Simulation summary

Task: estimate the r2SCAN+D4 result for CdCa₂TeO₆ (R3) (remark: doubtful).
Answer: hole mass (harmonic mean over directions) 2.612 m_e

Experimentally, LaAl (Cmcm) has a band gap of 0 eV (a metal, no gap).
Q: What does HSEsol give for the La-Al compound LaAl (Pm3̄m)?
A: The computed band gap is 0.00 eV.

Q: What does DFT (r2SCAN) give for gallium aluminum nitride (GaAl₂N₃) (Imm2) (at 20 GPa) (remark: without LO-TO splitting)?
A: The highest zone-center phonon is 817 cm⁻¹.

Task: estimate the DFT (LDA) result for NiFe2ZnN (P4/mmm).
Answer: volume 10.1 Å³ per atom